Computed values

Sc$_{4}$CdCu$_{2}$Zn [#166] by r2SCAN meta-GGA -> K$_{0}$ 85 GPa
W$_{2}$AlC [#194] by GGA-PBEsol -> K$_{0}$ 222 GPa
CaCu$_{2}$AsSb [#156] by PET-OMat-S (machine-learned potential) -> K$_{0}$ 55 GPa
LiNbIrTl [F-43m], on the lattice of LiNbIrAl by r2SCAN meta-GGA -> K$_{0}$ 269 GPa
K$_{2}$ZrCl$_{4}$Br$_{2}$ [#87] by GGA-PBEsol -> K$_{0}$ 11 GPa
Cd$_{2}$YPt [#63] by GGA-PBEsol -> K$_{0}$ 96 GPa
BaSrSe2O8 [P-3m1], on the lattice of BaSrS2O8 by SevenNet-0 (machine-learned potential) -> K$_{0}$ 70 GPa
AuBi [#194] by optB88-vdW -> K$_{0}$ 74 GPa
Rb$_{3}$RhH$_{6}$ [#225] by PET-OMat-S (machine-learned potential) -> K$_{0}$ 21 GPa
BaMg$_{2}$LaNi [#123] by SevenNet-l3i5 (machine-learned potential) -> K$_{0}$ 33 GPa
1T-HfS2 [P-3m1] by optB88-vdW -> K$_{0}$ 41 GPa [observed: bulk modulus 31.9 GPa]
MoGaO$_{4}$ [#65] by MACE-MPA-0 (machine-learned potential) (remark: doubtful: it relaxed to a cell whose proportions differ from the given one's by over 8%) -> K$_{0}$ 197 GPa
Zn$_{2}$SbNi$_{3}$O$_{8}$ [#166] by PET-OMat-S (machine-learned potential) (remark: not the ground state) -> K$_{0}$ 148 GPa
DyAgCu$_{3}$Au [#160] by MACE-MPA-0 (machine-learned potential) -> K$_{0}$ 102 GPa
Ca$_{2}$BiNbO$_{6}$ [#12] by MACE-MPA-0 (machine-learned potential) -> K$_{0}$ 128 GPa
delafossite AgScO2 [R-3m] by SevenNet-l3i5 (machine-learned potential) -> K$_{0}$ 124 GPa
CaRhCoP2 [I-4m2] by PET-OMat-S (machine-learned potential) -> K$_{0}$ 112 GPa
C14H20MnN2O10 [P-1] by HSE06+D3(BJ) -> K$_{0}$ 17 GPa
KHCl$_{2}$ [#166] by HISS -> K$_{0}$ 12 GPa
Sr$_{4}$Pt$_{3}$P [#25] by PET-OMat-S (machine-learned potential) -> K$_{0}$ 47 GPa
Ba$_{3}$Sr$_{3}$Pb$_{2}$SiGe$_{3}$ [#5] by GGA-PBEsol -> K$_{0}$ 34 GPa
alpha-AgGaO$_{2}$ by PET-OMat-S (machine-learned potential) -> K$_{0}$ 130 GPa [observed: bulk modulus 172 GPa (delafossite, powder, high-pressure X-ray diffraction)]
Mg$_{6}$O$_{5}$Se [#12] by GGA-PBEsol -> K$_{0}$ 123 GPa
HgMg$_{4}$S$_{3}$Se$_{2}$ [#44] by PET-MAD-S 1.6 (machine-learned potential) -> K$_{0}$ 53 GPa
BaInSn$_{4}$ [#71] by MACE-MPA-0 (machine-learned potential) -> K$_{0}$ 33 GPa
Fe$_{7}$Co [#139] by EAM (force field) -> K$_{0}$ 175 GPa
Ti5Au [P4/mmm] by PET-OMat-S (machine-learned potential) -> K$_{0}$ 105 GPa
RbCuF$_{6}$ [#148], on the lattice of CsCuF6 by HSE06 hybrid DFT -> K$_{0}$ 5 GPa
ordered Mg$_{0.5}$Cd$_{0.5}$S [#115] by r2SCAN meta-GGA -> K$_{0}$ 60 GPa
Au$_{3}$Cd$_{4}$ [#139] by PET-OMat-S (machine-learned potential) -> K$_{0}$ 70 GPa
CsTl2TaSe4 [I-42m] by r2SCAN meta-GGA -> K$_{0}$ 18 GPa
AsAl3N3Sb [Cm] by MACE-MPA-0 (machine-learned potential) -> K$_{0}$ 41 GPa